First-principles data

* α-TeO2 (P41212): r²SCAN enthalpy of formation -1.1 eV atom⁻¹; vs measured: formation enthalpy = -323.3 kJ/mol (298 K, Barin thermochemical tables)
* Ba2PN3 (Cmcm): r²SCAN enthalpy of formation -1.0 eV atom⁻¹
* hexagonal In2Ba3Ge2Br2 (P63/mmc): r2SCAN+rVV10 enthalpy of formation -1.2 eV atom⁻¹
* triclinic Sn3Ag4Ca2GeCl16 (P1): r2SCAN+rVV10 enthalpy of formation -1.3 eV atom⁻¹
* orthorhombic Be2ReO2HN2 (Pmn21): r2SCAN+rVV10 enthalpy of formation -1.6 eV atom⁻¹
* monoclinic ReMo6IrMg24N32 (Cm): r2SCANh enthalpy of formation -0.9 eV atom⁻¹
* trigonal TaCa3Si2B3O14 (P321): r²SCAN enthalpy of formation -3.0 eV atom⁻¹
* mullite-type Ga4Bi2O9: HSE06 enthalpy of formation -1.7 eV atom⁻¹
* orthorhombic Fe2Ga5Si (iron gallium silicide) (Pnnm): r²SCAN enthalpy of formation -0.1 eV atom⁻¹
* cubic Cd26CuSe26At (F-43m): HSEsol enthalpy of formation -0.7 eV atom⁻¹
* triclinic CeBiHf10O24 (cerium bismuth hafnium oxide) (P1): r²SCAN enthalpy of formation -3.5 eV atom⁻¹
* rhombohedral Sc16Ni3Pd5 intermetallic (R3m): r²SCAN enthalpy of formation -0.5 eV atom⁻¹
* Si19C20 (P31m): r²SCAN enthalpy of formation -0.3 eV atom⁻¹
* orthorhombic HgBeTe2 (mercury beryllium telluride) (Pmc21): r2SCAN+rVV10 enthalpy of formation -0.3 eV atom⁻¹
* hexagonal Hf7Al3B20 (hafnium aluminum boride) (P-6m2): r²SCAN enthalpy of formation -0.7 eV atom⁻¹
* trigonal Al2GeS4 (P-3m1): r2SCAN+rVV10 enthalpy of formation -0.9 eV atom⁻¹
* Ta6Au5C4 (R-3m): r²SCAN enthalpy of formation -0.5 eV atom⁻¹
* rhombohedral Mg8TiHg7 intermetallic (R3m): r²SCAN enthalpy of formation -0.2 eV atom⁻¹
* triclinic VAlSi7O18 (P1): r2SCAN+rVV10 enthalpy of formation -3.0 eV atom⁻¹
* tetragonal InO (indium oxide) (I4/mmm): rev-vdW-DF2 enthalpy of formation -1.4 eV atom⁻¹
* trigonal Ir14Zn14B (iridium zinc boride) (P3): revTPSS enthalpy of formation -0.1 eV atom⁻¹
* rhombohedral Mg2Li2GeTe (R-3m): r2SCAN+rVV10 enthalpy of formation -0.7 eV atom⁻¹
* hexagonal NbMoB4 (niobium molybdenum boride) (P6/mmm): r²SCAN enthalpy of formation -0.5 eV atom⁻¹
* orthorhombic WMoO6 (tungsten molybdenum oxide) (Pmn21): r2SCAN+D4 enthalpy of formation -2.2 eV atom⁻¹